Task: estimate the r2SCAN+rVV10 result for Ta2W2O11 (R-3m).
Answer: volume per atom 15.3 Å^3/atom

Q: What does r2SCAN meta-GGA give for Mg$_2$VN$_3$ (Cc, monoclinic)?
A: The volume per atom is 9.9 Å^3/atom.

Q: What does r2SCAN meta-GGA give for TmPt$_7$ (Fm$\bar{3}$m, cubic)?
A: The volume per atom is 16.0 Å^3/atom.

Task: estimate the r2SCAN meta-GGA result for KLa$_4$Se$_5$ (C2/m, monoclinic).
Answer: volume per atom 29.4 Å^3/atom

Q: What does B3LYP give for Pb$_7$PdZr$_8$O$_{24}$ (Cm, monoclinic)?
A: The volume per atom is 15.0 Å^3/atom.

Q: What does r2SCAN+rVV10 give for ordered Hg$_{0.5}$Zn$_{0.5}$PbSb$_2$ (I$\bar{4}$, tetragonal)?
A: The volume per atom is 34.2 Å^3/atom.

Task: estimate the r2SCAN meta-GGA result for Dy6TmS8 (Fm-3m).
Answer: volume per atom 22.1 Å^3/atom

Q: What does r2SCAN meta-GGA give for K$_2$CrO$_3$ (C2/c, monoclinic)?
A: The volume per atom is 15.3 Å^3/atom.

Task: estimate the r2SCAN meta-GGA result for Zr$_{27}$BC$_{27}$ (P3m1, trigonal) (without spin polarization).
Answer: volume per atom 13.0 Å^3/atom

Q: What does HSE06 hybrid DFT give for wollastonite (CaSiO$_3$) (P$\bar{1}$, triclinic)?
A: The volume per atom is 13.3 Å^3/atom.
Measurements on it find a volume of 13.36 Å³/atom (diffraction).

Task: estimate the r2SCAN meta-GGA result for Ti$_{16}$Ge$_{24}$Si$_8$F (P1, triclinic) (without spin polarization).
Answer: volume per atom 15.4 Å^3/atom

Q: What does HSE06 hybrid DFT give for calcium ferrite-type CaAl$_2$O$_4$ (Pnma, orthorhombic)?
A: The volume per atom is 9.4 Å^3/atom.
When CaAl2O4 (P21/c) is measured, the volume is 12.73 Å³/atom (diffraction).

Q: What does r2SCAN+rVV10 give for CaB$_2$C$_4$ (Amm2, orthorhombic)?
A: The volume per atom is 11.2 Å^3/atom.

Task: estimate the r2SCAN+rVV10 result for Mg$_2$HgTe$_3$ (Imm2, orthorhombic).
Answer: volume per atom 33.8 Å^3/atom

Task: estimate the r2SCAN+rVV10 result for ordered CdSnAs$_{1.5}$P$_{0.5}$ (C2, monoclinic).
Answer: volume per atom 27.2 Å^3/atom

Task: estimate the r2SCAN meta-GGA result for Cu$_3$BSe$_4$ (I$\bar{4}$2m, tetragonal).
Answer: volume per atom 18.5 Å^3/atom

Task: estimate the vdW-DF-cx result for Hf$_8$AsTe$_7$Se$_{32}$ (C2/m, monoclinic).
Answer: volume per atom 25.6 Å^3/atom

Task: estimate the r2SCAN+rVV10 result for HfB$_{12}$ (Fm$\bar{3}$m, cubic).
Answer: volume per atom 7.7 Å^3/atom

Task: estimate the r2SCAN meta-GGA result for Zn4BeS5 (I-4).
Answer: volume per atom 18.4 Å^3/atom

Q: What does r2SCAN meta-GGA give for Bi$_7$TiV$_8$O$_{32}$ (P1, triclinic)?
A: The volume per atom is 13.2 Å^3/atom.

Q: What does r2SCAN meta-GGA give for NbGa$_3$ (I4/mmm, tetragonal)?
A: The volume per atom is 15.7 Å^3/atom.
In the lab, it shows a volume of 15.65 Å³/atom (293 K, diffraction).

Q: What does HSEsol give for FeGa$_2$F$_9$ (P$\bar{3}$m1, trigonal)?
A: The volume per atom is 13.4 Å^3/atom.

Task: estimate the r2SCAN meta-GGA result for Pd2Si (Fm-3m).
Answer: volume per atom 15.3 Å^3/atom
In experiments on Pd2Si (P-62m), the volume is 13.94 Å³/atom (diffraction).

Task: estimate the r2SCAN meta-GGA result for Mg$_{31}$PtC$_{48}$ (Cm, monoclinic).
Answer: volume per atom 10.9 Å^3/atom

Q: What does r2SCAN+U give for Fe$_2$Ge$_3$O$_8$ (C2/m, monoclinic)?
A: The volume per atom is 10.6 Å^3/atom.

Q: What does DFT (PBEsol) give for Hf$_5$ZrN$_6$ (C2/m, monoclinic)?
A: The volume per atom is 11.5 Å^3/atom.

Q: What does r2SCAN meta-GGA give for K$_2$TiTe$_3$O$_{12}$ (R$\bar{3}$m, rhombohedral)?
A: The volume per atom is 14.3 Å^3/atom.

Q: What does r2SCAN meta-GGA give for Gd3Co4Ge4 (Immm)?
A: The volume per atom is 17.4 Å^3/atom.

Task: estimate the r2SCAN meta-GGA result for Ti$_2$Al$_4$C$_5$ (R$\bar{3}$m, rhombohedral).
Answer: volume per atom 10.9 Å^3/atom

Task: estimate the r2SCAN meta-GGA result for TiTa$_5$C$_4$ (C2/m, monoclinic).
Answer: volume per atom 12.6 Å^3/atom

Task: estimate the r2SCAN meta-GGA result for Mg$_3$Ir$_2$O$_9$ (R$\bar{3}$c, rhombohedral).
Answer: volume per atom 11.9 Å^3/atom

Task: estimate the r2SCAN+rVV10 result for SiSe$_2$ (P2$_1$/c, monoclinic).
Answer: volume per atom 28.2 Å^3/atom
Experimentally, SiSe2 (Ibam) has a volume of 28.28 Å³/atom (diffraction).